First-principles data

compound & space group & system & theory & remark & E$_{form}$ [eV per atom] & observed \\
\hline
PdCoSi$_2$ & P2$_1$, monoclinic & - & DFT (PBEsol) & - & -0.52 & - \\
cubic perovskite TiPbO$_3$ & - & - & DFT (PBEsol) & - & -2.40 & TiPbO3 (tetragonal, P4mm): formation enthalpy = -1145.2 kJ/mol (298 K) \\
ZnSiO$_3$ & Imm2, orthorhombic & - & DFT (PBE) & doubtful: it includes the strain energy of another functional's geometry & -2.06 & ZnSiO3 (phase not stated): formation enthalpy = -294.6 kcal/mol (298 K) \\
CaGe$_2$ & I4/mmm, tetragonal & - & r2SCAN meta-GGA & doubtful: it includes the strain energy of another functional's geometry & -0.29 & - \\
TiAlO3 & R3c, no. 161 & - & DFT-LDA & - & -3.20 & - \\
Ba2Sn2Se3Te3 & P-6m2 & - & MACE-MPA-0 (machine-learned potential) & - & -0.83 & - \\
NbSi5C3Ge3 & P3m1 & - & DFT (PBEsol) & doubtful: it includes the strain energy of another functional's geometry & 0.14 & - \\
HfZrGe2 & P4/mmm & - & DFT (PBE) & - & -0.67 & - \\
Zr$_3$SrBa$_2$O$_9$ & Cmmm, orthorhombic & - & DFT (PBE) & doubtful: it includes the strain energy of another functional's geometry & -3.27 & - \\
In$_3$Cu & Immm, orthorhombic & - & r2SCAN+rVV10 & doubtful: it includes the strain energy of another functional's geometry & 0.04 & - \\
TiGeC$_2$ & P3m1, trigonal & - & DFT (PBEsol) & - & 0.21 & - \\
PbSn$_3$Cd$_4$ & I$\bar{4}$2m, tetragonal & - & r2SCAN+SOC & doubtful: it includes the strain energy of another functional's geometry & 0.18 & - \\
MoVAs$_2$ & P$\bar{6}$m2, hexagonal & - & MACE-MPA-0 (machine-learned potential) & - & -0.16 & - \\
Cr2Cl5 & C2/c & - & r2SCAN meta-GGA & doubtful: it includes the strain energy of another functional's geometry & -1.34 & - \\
ordered Sn$_{0.5}$Ge$_{0.25}$Si$_{0.25}$ & Pmm2, orthorhombic & - & r2SCAN meta-GGA & doubtful: it includes the strain energy of another functional's geometry & 0.14 & - \\
SnSi9 & I-4 & - & AM05 & doubtful: it includes the strain energy of another functional's geometry & 0.04 & - \\
MgZn2 & C2/m & - & MACE-MPA-0 (machine-learned potential) & - & -0.05 & MgZn2 (P63/mmc): formation enthalpy = -32.7 kJ/mol (298 K, tin solution calorimetry) \\
AlAuTe$_2$ & P$\bar{3}$m1, trigonal & - & PET-OMat-S (machine-learned potential) & - & -0.11 & - \\
AlTaHfC & P$\bar{3}$m1, trigonal & P$\bar{3}$m1 ordering, 17% unlike pairs & DFT (PBE) & - & -0.65 & - \\
Ni$_3$CoSi$_2$ & Pmc2$_1$, orthorhombic & - & DFT (PBEsol) & - & -0.60 & - \\
Sn$_2$CuPd & Pnnm, orthorhombic & - & SevenNet-0 (machine-learned potential) & - & -0.30 & - \\
Pd$_2$B & I4/mcm, tetragonal & - & DFT (PBEsol) & - & -0.15 & - \\
NbHfCN & P3m1, trigonal & - & r2SCAN meta-GGA & - & -1.26 & - \\
Ag$_5$AsS$_4$ & Cmc2$_1$, orthorhombic & - & MACE-MPA-0 (machine-learned potential) & - & -0.08 & - \\